Ga2(SO4)(TeO3)(OH)2 (P21/m): theory against experiment

### Volume
| source | value | notes |
|---|---|---|
| r2SCAN+D4 | 11.28 Å³/atom | calculated |
| r2SCAN+rVV10 | 11.23 Å³/atom | calculated |
| measured | 11.27 Å³/atom | 100 K, diffraction |